Computed values

When the Zr-Ni-Li-Ag compound Zr4Ni4LiAg in P4/m is calculated with SOGGA, the volume is 16 Å3/atom. When Zn6SSe4Te in P3m1 is calculated with HSE06@PBE, the calculated band gap is 1.3 eV. We ran DFT (PBEsol) on CsNO2 in P3_121 and found that its GH is 7.42 GPa, its aggregate Young's modulus Y (VRH) is 19.49 GPa, its C11 is 28.49 GPa, its C12 is 11.16 GPa and its C13 is 12.09 GPa. When Zr2Pt2Se5Te3 in P3m1 (under biaxial strain of +2.4% in the (0001) plane, other dimensions fixed) is calculated with rev-vdW-DF2, the calculated band gap is 0.0 eV. We ran HSE06+D3(BJ) on the tantalum niobium molybdenum sulfide TaNb2MoS8 in Pmm2 (under uniaxial strain of +1% in the [100] direction) and found that its near-Fermi-level density of states (DOS, window half-width ≈ 0.4 eV) is 0.376 states/eV per atom. When Mg2Ga (P-62c) is measured, the volume is 20.15 Å³/atom (diffraction). When Mg2Ga in P-62m is calculated with DFT (PBEsol), the volume is 20 Å3/atom. When the Sr-Bi compound Sr3Bi2 in P-3m1 is calculated with HSEsol, the calculated band gap is 0.6 eV. We ran optB86b-vdW on the Ti-V-In compound Ti4VIn3 in I4/mmm (under uniaxial strain of +1% in the [100] direction) and found that its calculated band gap is 0.0 eV. When LiCo3C in Pm-3m is calculated with AM05, the calculated band gap is 0.0 eV. When Pb2SnMgTe4 in R-3m is calculated with r2SCAN meta-GGA, the D_calc is 6.900 g/cm3, the average nearest-neighbor distance is 3.140 Å, the lattice parameter along the a axis is 4.485 Å, the cell length c is 44.25 Å and the mean distance d_avg of the 6 nearest atoms from the Mg site is 3.039 Å. When a sheet of GeBiSbSe4 is calculated with DFT-LDA (remark: doubtful: it includes the strain energy of another functional's geometry), the formation energy per atom is -0.2 eV atom⁻¹. We ran MACE-MPA-0 (machine-learned potential) on the V-Fe-Ni compound V2FeNi5 in Cmmm and found that its bulk modulus B0 is 206 GPa.